Calculated properties

* PdO (Fm-3m): MACE-MPA-0 (machine-learned potential) atomic volume 11.5 Å³ per atom; vs experiment: PdO (P42/mmc): volume 12.23 Å³/atom (diffraction)